Simulation summary

Task: estimate the HSE06 result for a free-standing 2D crystal of WSSe (remark: doubtful).
Answer: ionization potential 6.18 eV

Task: estimate the BLYP result for tetragonal sodium silver chloride NaAgCl₂ in P4/mmm (1/1 SL).
Answer: volume 23.7 Å³/atom

Q: What does r²SCAN+rVV10 give for rhombohedral tantalum tungsten nitride TaWN in R3m (1/1 SL)?
A: The density of states within about 0.4 eV of the Fermi level is 0.441 states/eV per atom.

Task: estimate the PET-MAD-S 1.6 (machine-learned potential) result for trigonal Cd₃HgSe₂Te₂ in P3m1.
Answer: elastic constant C44 10.55 GPa, Poisson's ratio (Hill average) 0.362, longitudinal speed of sound in a polycrystal 3.085 km/s, transverse speed of sound in a polycrystal 1.434 km/s and elastic Debye temperature 151.2 K

Q: What does LDA give for orthorhombic iron nickel boride Fe₂NiB₃ in Cmcm (remark: doubtful: it includes the strain energy of another functional's geometry)?
A: The formation energy is -0.45 eV/atom.

Q: What does LDA give for L10 AgPd in P4/mmm (1 + 1 superlattice)?
A: The resistivity times mean free path, ρλ (along c) is 12.38 10⁻¹⁶ Ω m².

Q: What does HSE06@PBE give for a free-standing 2D crystal of GeSe (remark: doubtful)?
A: The ionization potential is 6.50 eV.

Task: estimate the HSE06@PBE result for a sheet of WSe2 (two layers, parallel, Se over Se) (remark: doubtful: the step to a band edge, which was taken from another method's bands, may not hold here).
Answer: electron affinity 3.28 eV

Q: What does MACE-MPA-0 (machine-learned potential) give for orthorhombic strontium bismuth tantalum oxide Sr₂BiTaO₆ in Amm2?
A: The volume is 24.3 Å³/atom.

Q: What does r²SCAN give for trigonal CoNiCu₂ intermetallic in P3m1?
A: The density of states within about 0.4 eV of the Fermi level is 0.704 states/eV per atom, the spin polarisation near the Fermi level is -56.93 % and the largest spin moment on one atom is 1.944 μB.

Task: estimate the PET-OMat-S (machine-learned potential) result for Ta in Im-3m.
Answer: volume 18.2 Å³/atom
In experiments on it, the volume is 18.01 Å³/atom (diffraction).

Task: estimate the PW91 result for monoclinic ZrTiSiGe in Pm (1/1 SL).
Answer: volume 17.1 Å³/atom

Task: estimate the PBEsol result for orthorhombic Cu₂ClBr in Pmc2₁.
Answer: formation energy -0.37 eV/atom

Task: estimate the LDA result for a free-standing 2D crystal of tungsten sulfide WS₂.
Answer: ionization potential 5.67 eV

Task: estimate the PW91 result for orthorhombic NbW₂ intermetallic in Fmmm.
Answer: density of states within about 0.4 eV of the Fermi level 0.476 states/eV per atom

Q: What does SevenNet-l3i5 (machine-learned potential) give for V2TaTiC4 in P2/m (1 + 1 superlattice)?
A: The bulk modulus is 292 GPa.

Q: What does PBE+D3(BJ) give for a sheet of In2GaSe4 (two layers, parallel, Se over In)?
A: The lattice constant a is 4.081 Å, the mean distance to the nearest neighbour is 2.584 Å, the height between the outermost atoms is 23.60 Å and the spacing of the two layers' centres is 13.29 Å.

Task: estimate the LDA result for Pb2Sn2TeSSe2 in P4/mmm (1 + 1 superlattice).
Answer: volume 27.1 Å³/atom

Q: What does LDA give for a sheet of BiSbS3 (two layers, turned 180°, S over S)?
A: The electron affinity is 5.36 eV.

Task: estimate the PBE result for monoclinic SnGeSe₂ in Cm.
Answer: computed band gap 0.20 eV

Task: estimate the PBEsol result for tetragonal titanium selenide TiSe₂ in I4̄2d.
Answer: formation energy -0.79 eV/atom

Q: What does LDA give for a free-standing 2D crystal of gallium selenide GaSe (two monolayers in the same orientation, selenium above gallium)?
A: The computed smallest direct gap is 1.615 eV.

Q: What does r²SCAN give for trigonal PdCuInBi intermetallic in P3m1?
A: The volume is 20.6 Å³/atom.

Q: What does PBEsol give for orthorhombic TiSiS₄ in Cmmm?
A: The density is 3.177 g/cm³, the mean distance to the nearest neighbour is 2.294 Å, the lattice constant a is 7.935 Å, the lattice constant b is 8.064 Å, the lattice constant c is 3.336 Å and the mean distance from Si to its 6 nearest neighbours is 2.287 Å.